Computed values

formula, symmetry, case, experiment, theory, remark, result
La2Ir3CuGa4, P-4m2, -, -, r2SCAN+D3(BJ)+SOC, -, DOS within ~0.2 eV of EF 0.674 states/eV per atom
epsilon-Cu3Sn, Pmmn, +1.2% shear strain between [100] and [010], -, MS-B86bl, -, DOS within ~0.2 eV of EF 0.267 states/eV per atom
Ge3SeTe2, I4/mmm, -, -, WC, -, atomic volume 24 Å3/atom
W2SSe3, Cm, -, -, r2SCAN+D3(BJ), -, relative energy vs. Imm2 ordering -1.224 meV atom⁻¹
C8H10N2, P2_1/c, -, "volume = 9.35 Å³/atom (295 K, diffraction)", CHGNet 0.3.0+D3(BJ) (machine-learned potential), -, atomic volume 9 Å3/atom
CuAuNiSn2, P3m1, -, -, hybrid DFT (HSE06), -, formation energy per atom -0.2 eV per atom
SnGeO3, P2_1/m, -, -, SCAN+rVV10, doubtful, CBM effective mass 0.49 mₑ
NiAlPb, F-43m, -, -, DFT (PBEsol), -, second-order elastic constant C44 33.23 GPa; polycrystalline Poisson's ratio ν (Hill average) 0.321; vL (polycrystal) 3.979 km/s; polycrystalline transverse sound velocity 2.042 km/s; Debye temperature derived from elastic moduli 258.8 K
InCrO2, C2/m, -0.75% biaxial strain in the (010) plane, -, DFT (PBEsol), -, atomic volume 12 Å3/atom
Ga2Al2NP3, P3m1, +3% uniaxial strain along [0001], -, hybrid DFT (HSE06), -, average transverse strain -0.493 %
Cr4AuGeC2, P-6m2, -, -, DFT (PBEsol), -, second-order elastic constant C33 353.8 GPa; second-order elastic constant C44 73.51 GPa; polycrystalline Poisson's ratio ν (Hill average) 0.325; vL (polycrystal) 6.031 km/s; polycrystalline transverse sound velocity 3.074 km/s; Debye temperature derived from elastic moduli 459.1 K
Nb5W4, I4/mmm, -, -, MACE-MPA-0 (machine-learned potential), -, atomic volume 17 Å3/atom